crystal, space group, case, method, remark, result, measured
ordered LiSn0.5Ge0.5S2, Cm, -, HSE06, -, cell parameter a 8.301 Å; unit-cell parameter b 9.168 Å; c-axis lattice parameter 5.950 Å; mass per unit volume 3.208 g/cc; nearest-neighbor distance averaged over all atoms 2.334 Å; lattice parameter β (conventional cell) 130.3 degrees, -
Sr3Mg2Ag2Bi4, P-3m1, -, r2SCAN, -, cell parameter a 4.870 Å; c-axis lattice parameter 16.70 Å; mass per unit volume 6.597 g/cc; nearest-neighbor distance averaged over all atoms 3.050 Å; minimum first-shell coordination distance d_min of Bi 2.813 Å; longest center-to-vertex distance in the Bi coordination polyhedron 2.966 Å, -
K2Ag, P6/mmm, -, r2SCAN, -, cell parameter a 5.859 Å; c-axis lattice parameter 3.826 Å; mass per unit volume 2.716 g/cc; nearest-neighbor distance averaged over all atoms 3.530 Å, -
Pb5SnS5Se, Pm, -, PBEsol, -, cell parameter a 7.233 Å; unit-cell parameter b 4.173 Å; c-axis lattice parameter 10.22 Å; mass per unit volume 7.500 g/cc; nearest-neighbor distance averaged over all atoms 2.906 Å; lattice parameter β (conventional cell) 90.03 degrees, -
Cu4Ag2Al9, C2/m, under uniaxial strain of +0.75% in the [010] direction, r2SCAN, -, cell parameter a 4.725 Å; unit-cell parameter b 13.48 Å; c-axis lattice parameter 6.943 Å; mass per unit volume 5.364 g/cc; nearest-neighbor distance averaged over all atoms 2.619 Å; minimum first-shell coordination distance d_min of Cu 2.575 Å, -
RbMgCrCl6, P312, non-spin-polarized, r2SCAN, -, cell parameter a 6.260 Å; c-axis lattice parameter 7.379 Å; mass per unit volume 2.483 g/cc; nearest-neighbor distance averaged over all atoms 2.453 Å, -
CrMnO2F2, Cmmm, -, r2SCAN+rVV10, -, cell parameter a 6.124 Å; unit-cell parameter b 6.708 Å; c-axis lattice parameter 3.056 Å; mass per unit volume 4.680 g/cc; nearest-neighbor distance averaged over all atoms 1.905 Å, -
TiMn2Fe5, I4/mmm, under 5 GPa, PBEsol, doubtful, cell parameter a 3.448 Å; c-axis lattice parameter 14.35 Å; mass per unit volume 8.508 g/cc; nearest-neighbor distance averaged over all atoms 2.388 Å; minimum first-shell coordination distance d_min of Ti 2.438 Å; longest center-to-vertex distance in the Ti coordination polyhedron 2.576 Å, -
Fe9Al2Ga, P-3m1, -, r2SCAN, -, cell parameter a 5.152 Å; c-axis lattice parameter 6.309 Å; mass per unit volume 7.171 g/cc; nearest-neighbor distance averaged over all atoms 2.571 Å, -
La4AsTe3, Cmmm, -, r2SCAN, -, cell parameter a 9.152 Å; unit-cell parameter b 12.86 Å; c-axis lattice parameter 4.511 Å; mass per unit volume 6.340 g/cc; nearest-neighbor distance averaged over all atoms 3.135 Å, -
Co4CuSe8, F-43m, +1% biaxial strain in the (111) plane, r2SCAN, -, cell parameter a 9.909 Å; mass per unit volume 6.359 g/cc; nearest-neighbor distance averaged over all atoms 2.346 Å; minimum first-shell coordination distance d_min of Se 2.340 Å; longest center-to-vertex distance in the Se coordination polyhedron 2.399 Å; perpendicular strain ε⊥ along the (111) normal -1.051 %, -
HfTiPt9In, I4/mmm, -, r2SCAN, -, cell parameter a 5.633 Å; c-axis lattice parameter 23.89 Å; mass per unit volume 18.37 g/cc; nearest-neighbor distance averaged over all atoms 2.762 Å; minimum first-shell coordination distance d_min of Ti 2.722 Å; longest center-to-vertex distance in the Ti coordination polyhedron 2.832 Å, -
MgTi3Ru4, R-3m, under biaxial strain of +2% in the (0001) plane, r2SCAN, -, cell parameter a 4.436 Å; c-axis lattice parameter 20.71 Å; mass per unit volume 8.075 g/cc; nearest-neighbor distance averaged over all atoms 2.570 Å; minimum first-shell coordination distance d_min of Ru 2.509 Å; longest center-to-vertex distance in the Ru coordination polyhedron 3.074 Å, -
chlorothiazide (C7H6ClN3O4S2), P1, under biaxial strain of +1% in the (001) plane, HSE06+D3, -, cell parameter a 4.917 Å; unit-cell parameter b 6.422 Å; c-axis lattice parameter 8.845 Å; mass per unit volume 1.862 g/cc; nearest-neighbor distance averaged over all atoms 1.245 Å; minimum first-shell coordination distance d_min of O 1.419 Å, "C7H6ClN3O4S2 (P1): a = 4.875, b = 6.401, c = 8.98 Å (single crystal, 293 K, single-crystal X-ray diffraction, on the paper's own axes)"
Mo5Cr, C2/m, -, r2SCAN, -, cell parameter a 9.824 Å; unit-cell parameter b 3.112 Å; c-axis lattice parameter 6.215 Å; mass per unit volume 9.794 g/cc; nearest-neighbor distance averaged over all atoms 2.669 Å; lattice parameter β (conventional cell) 108.4 degrees, -
LaMoN3, P21/m, -1% biaxial strain in the (001) plane, HSE06, -, cell parameter a 5.727 Å; unit-cell parameter b 3.837 Å; c-axis lattice parameter 7.936 Å; mass per unit volume 5.550 g/cc; nearest-neighbor distance averaged over all atoms 1.968 Å; minimum first-shell coordination distance d_min of La 2.458 Å, -